Simulation summary

[DFT-PBE] GaAlBAs3 in P3m1, +1.6% biaxial strain in the (0001) plane (remark: without LO-TO splitting): highest optical phonon frequency at Γ = 603 1/cm
[LDA+U] hexagonal La2O3 in P-3m1: computed band gap = 3.73 eV; vs observed: band gap = 6.0 eV (approximate)
[GW (G₀W₀@PBE)] Mg₂ZnO₃ in P-3m1, uniaxially strained by -1% along [0001]: computed band gap = 5.13 eV
[optB88-vdW] Cs2NaInCl6 in Fm-3m, +1.6% biaxial strain in the (001) plane, other dimensions held: elastic strain energy = 2.695 meV/atom, mean in-plane normal stress in the tension-positive convention = 0.862 GPa
[PET-OMat-S (machine-learned potential)] Au₃Ga in Pm-3m: lowest zone-centre optic mode frequency (negative when imaginary) = 19.29 1/cm
[DFT-PBEsol] α-Al: electronic density of states near the Fermi level (within about 0.2 eV) = 0.399 states/eV per atom, average vF = 14.97 10⁵ m/s, polycrystalline shear modulus in the Voigt-Reuss-Hill approximation = 32.83 GPa, E_Hill = 86.98 GPa, elastic constant C11 = 119.7 GPa, elastic constant C44 = 36.77 GPa; vs observed: shear modulus = 26.5 GPa (isotropic-solid value), Young's modulus = 70 GPa (bulk), C11 = 106.8 GPa (single crystal, 300 K), C44 = 28 GPa (fcc)
[DFT-PBE] NbZrN2 in P3m1, +0.75% shear strain between [0001] and [1-100]: electronic density of states near the Fermi level (within about 0.2 eV) = 0.708 states/eV per atom, average vF = 2.887 10⁵ m/s
[DFT-PBE] ordered Sc₀.₅In₀.₅N in R-3m, uniaxially strained by +3% along [0001]: mean ε_trans = -0.514 %
[DFT-PBE] Ag₂SnWS₆ in R3: atomic volume = 21.2 Å3/atom
[DFT (LDA)] Al2TeSe in R3m (remark: without LO-TO splitting): highest optical phonon frequency at Γ = 456 1/cm
[CHGNet 0.3.0 (machine-learned potential)] ordered MoSeTe₀.₅S₀.₅, free-standing 2D crystal, under an in-plane biaxial strain of +0.75%: lowest zone-centre optic mode frequency (negative when imaginary) = 45.54 1/cm
[DFT (LDA)] WSSe, free-standing 2D crystal: computed band gap = 1.63 eV
[non-SCC DFTB (tight binding)] 6H-SiC in P6₃mc, P63mc starting geometry (form 2): relative total energy (R3m phase taken as zero) = -0.49 meV/atom
[RPBE] AuSbS2 in R-3m (remark: doubtful: it includes the strain energy of another functional's geometry): ΔHf = 0.14 eV/atom
[SCAN] YGaN₂ in R-3m: electron effective mass = 0.43 m₀
[DFT-PBEsol] CoNi₃Si₄ in R3: atomic volume = 10.9 Å3/atom
[DFT-PBE] TiSiO₄ in P6₃mc (remark: doubtful: it includes the strain energy of another functional's geometry): ΔHf = -2.93 eV/atom
[Stillinger-Weber (force field)] ordered Hg₀.₂₅Zn₀.₇₅S₀.₇₅Te₀.₂₅ in Cm, uniaxially strained by -1.5% along [001]: elastic strain energy = 1.324 meV/atom, longitudinal stress in uniaxial tension (+) or compression (−) = -1.208 GPa
[DFT-r2SCAN] RuCo in R-3m (remark: not the ground state; doubtful: it includes the strain energy of another functional's geometry): relative total energy (Pm phase taken as zero) = 23.62 meV/atom
[DFT-PBEsol] Co₂Ag in I4/mmm, -2.4% biaxial strain parallel to (001): atomic volume = 12.4 Å3/atom
[DFT-PBE] ordered Sn₀.₅Si₀.₅O₂ in P6₃mc (remark: doubtful): hole effective mass (harmonic mean over directions) = 2.788 m₀
[DFT-PBE] ZrMnAuIn in P4mm, (110) biaxial strain, ε∥ = +3%, ε⊥ = 0: mean nearest-neighbour distance = 2.905 Å, min. In–1NN distance = 2.975 Å, longest In bond length in the first coordination shell = 3.513 Å
[revPBE] WS2, sheet, +1.5% biaxial strain in its plane: elastic strain energy = 6.927 meV/atom, avg. in-plane σ2D (tension > 0) = 2.376 N/m
[DFT-PBEsol] La₂ZnSiO₆ in P4/mmm: computed band gap = 0.65 eV